First-principles data

We ran PBE on LiTlSn2As4 [I-4] (at 3 GPa) (remark: doubtful: the gap is so narrow that the bands may be inverted) and found that its average electron effective mass is 0.03 m0.
When intermetallic CoAgZn<sub>2</sub> [P4/mmm, tetragonal] (+0.5% biaxial strain in the (001) plane) is calculated with PBE, the volume per atom is 14.0 A^3/atom.
We ran PET-MAD-S 1.6 (machine-learned potential) on a sheet of GeScSbTe4 and found that its formation energy is -0.54 eV/atom.
We ran HSE06@PBE on Y<sub>2</sub>GeSiO<sub>7</sub> [C2/m, monoclinic] and found that its calculated energy gap is 6.31 eV.
We ran PET-OMAD-S+D3(BJ) (machine-learned potential) on zinc-blende CdSe and found that its volume per atom is 27.3 A^3/atom. As measured, CdSe (P63mc) has a volume of 28.05 Å³/atom (diffraction).
We ran PET-OMat-S (machine-learned potential) on ordered Ge<sub>0.5</sub>Si<sub>2.5</sub>N<sub>4</sub> [Pm, monoclinic] (+0.75% biaxial strain in the (001) plane) and found that its ΔE vs. the undeformed cell is 1.604 meV atom⁻¹ and its avg. in-plane stress (+ = tension) is 3.114 GPa.
When MoTaAs3 [C2/m] (-0.5% uniaxial strain along [100]) is calculated with PBE, the volume per atom is 18.3 A^3/atom.
We ran PBEsol on ZrSi<sub>2</sub>N<sub>4</sub> [R3m, rhombohedral] (+3.6% biaxial strain in the (0001) plane) (remark: without LO-TO splitting) and found that its top zone-centre optical mode is 918 cm^-1.